First-principles data

## B2 CoHf (No. 221)
DFT (PBEsol) results
formation energy per atom: -0.38 eV per atom
experimental value: formation enthalpy -85.7 kJ/mol, or -0.444 eV per atom (by direct synthesis calorimetry)

## tetragonal perovskite barium titanate
revTPSS results
formation energy per atom: -3.19 eV per atom
experimental value: formation enthalpy -1647 kJ/mol (298 K)

## Ga₃Ge₂O₁₀Pr₃S₃ (No. 190)
BLYP results
formation energy per atom: -2.15 eV per atom

## AlB2-type thorium disilicide
DFT (PBEsol) results
formation energy per atom: -0.68 eV per atom
experimental value: formation enthalpy -174.1 kJ/mol (hexagonal, 298 K)

## hexagonal Mn3Ge (P63/mmc)
DFT (PBEsol) results
formation energy per atom: -0.08 eV per atom

## 1T-HfTe2 (P-3m1)
B3LYP results
remark: it relaxed far from the starting structure
formation energy per atom: -1.03 eV per atom

## Heusler Ru₂SiTi
BEEF-vdW, with its ensemble's spread results
formation energy per atom: -0.88 eV per atom

## Cu₂InMn (No. 225)
DFT-LDA results
formation energy per atom: 0.19 eV per atom

## sigma-phase AlTa₂
r2SCAN+rVV10, corrected for spin-orbit coupling results
formation energy per atom: -0.30 eV per atom
experimental value: formation enthalpy -34.2 kJ/mol (298 K, Knudsen effusion mass spectrometry)

## alpha-magnesium hydride
revPBE results
formation energy per atom: -0.12 eV per atom
experimental value: formation enthalpy -18.6 kcal/mol, or -0.269 eV/atom (tetragonal)

## B1 titanium carbide
revTPSS results
formation energy per atom: -0.97 eV per atom
experimental value: formation enthalpy -183.8 kJ/mol, or -0.9525 eV/atom (NaCl type)

## BaV2O5(SeO3) (Pnma)
optB88-vdW results
formation energy per atom: -2.36 eV per atom

## alpha-cadmium arsenide (No. 142)
optB88-vdW results
formation energy per atom: -0.08 eV per atom
experimental value: formation enthalpy -9.1 kcal/mol (tetragonal, 298 K)

## δ-cesium lead iodide (No. 62)
r2SCAN-L results
formation energy per atom: -1.17 eV per atom
experimental value: formation enthalpy -538.9 kJ/mol (solution calorimetry in DMSO)

## pyrope (Al₂Mg₃O₁₂Si₃)
B3LYP results
formation energy per atom: -3.11 eV per atom
experimental value: formation enthalpy -6286.5 kJ/mol (pyrope, 298 K, assessed for consistency with phase equilibria)

## Heusler GaMnRu₂ (No. 225)
DFT (PBEsol) results
formation energy per atom: -0.22 eV per atom

## ytterbium titanate (No. 227)
DFT (PBEsol) results
formation energy per atom: -3.13 eV per atom

## chalcopyrite ZnSiAs2 (I-42d)
BLYP results
formation energy per atom: -0.20 eV per atom
experimental value: formation enthalpy -92.9 kJ/mol

## α-NbO2 (I41/a)
MS2 results
formation energy per atom: -2.62 eV per atom
experimental value: formation enthalpy -796.2 kJ/mol (298 K)

## α-tin monoxide
PBE+D3 results
formation energy per atom: -1.32 eV per atom
experimental value: formation enthalpy -66.8 kcal/mol (from crystalline Sn)

## ScNi2 (Fd-3m)
r2SCAN meta-GGA results
formation energy per atom: -0.49 eV per atom
experimental value: formation enthalpy -129 kJ/mol (give or take 0.024, by direct synthesis calorimetry)

## orthorhombic tantalum(V) nitride
MS2 results
formation energy per atom: -1.04 eV per atom
experimental value: formation enthalpy -849.8 kJ/mol (powder, high-temperature oxide melt drop solution calorimetry)

## cubic Laves phase lanthanum dialuminide
DFT (PBEsol) results
formation energy per atom: -0.50 eV per atom
experimental value: formation enthalpy -150.7 kJ/mol, or -0.5206 eV/atom

## antifluorite potassium oxide
r2SCAN meta-GGA results
formation energy per atom: -1.17 eV per atom
experimental value: formation enthalpy -363 kJ/mol, or -1.25 eV/atom (cubic)

## fluorite cadmium fluoride
r2SCAN+D3 results
formation energy per atom: -2.50 eV per atom
experimental value: formation enthalpy -700.4 kJ/mol (C1 (fluorite), 298.15 K)

## CdCsInTe₃ (No. 15)
r2SCAN meta-GGA results
formation energy per atom: -0.82 eV per atom

## Hg₃Te₄Tl₂ (No. 15)
optB86b-vdW results
formation energy per atom: -0.16 eV per atom

## MnSiO3 (P21/c)
DFT-LDA results
formation energy per atom: -2.37 eV per atom
experimental value: MnSiO3 (rhodonite, P-1): formation enthalpy -1320.9 kJ/mol (298.15 K)

## delta-Er2S3 (P21/m)
optB88-vdW results
formation energy per atom: -2.24 eV per atom

## Cu₂RbS₄V (No. 40)
LAK results
formation energy per atom: -1.01 eV per atom

## cubic barium zirconate (No. 221)
PBE0 results
formation energy per atom: -3.45 eV per atom
experimental value: formation enthalpy -1779.5 kJ/mol (298 K)

## AgBiP2S6 (P-1)
HSE06 hybrid DFT results
remark: it relaxed far from the starting structure
formation energy per atom: -0.31 eV per atom